Simulation summary

Calculations on KRb3AuBr2Cl (space group No. 6) with DFT-HSE06 yield a calculated band gap of 4.00 eV.
With HSE12, we obtain for the (110) surface of AuZn2Ga (space group P4/mmm) (4.9 Å film) a calculated band gap of 0.00 eV.
With DFT-HSE06, we obtain for the (100) surface of BaMg2AuZn (space group I4mm) (4.5 Å film) a calculated band gap of 0.00 eV.
Calculations on Li6TaNbO8 (space group No. 2) with DFT-HSE06 yield a calculated band gap of 3.87 eV.
With HISS+SOC, we obtain for 2H-SrNiO3 a calculated band gap of 3.87 eV.
With HSE12s, we obtain for a (100)-oriented surface of Mg4CuZn (space group No. 97) (film thickness 13.1 Å) a calculated band gap of 0.00 eV.
With DFT-HSE06, we obtain for a (100)-oriented surface of Ti4MoC4 (space group No. 87) (film thickness 10.1 Å) a calculated band gap of 0.00 eV.
With DFT-PBEsol, we obtain for a (110)-oriented surface of MnP-type PtGe (space group No. 62) (film thickness 4.7 Å) a calculated band gap of 0.00 eV. Experimentally, bulk PtGe (Pnma) has a band gap of 0 eV (a metal, no gap).
With DFT-r2SCAN, we obtain for Mo4AlS8 (space group No. 119) a calculated band gap of 0.00 eV.
With r²SCAN+SOC, we obtain for a (100)-oriented surface of Ti2Pt (space group No. 139) (film thickness 6.3 Å) a calculated band gap of 0.00 eV.
With DFT-HSE06, we obtain for a (110)-oriented surface of ZrMoN (space group No. 129) (film thickness 9.0 Å) a calculated band gap of 0.00 eV.
With r²SCAN+rVV10, we obtain for a (010)-oriented surface of Ga2V2O7 (space group No. 12) (film thickness 12.8 Å) a calculated band gap of 0.18 eV.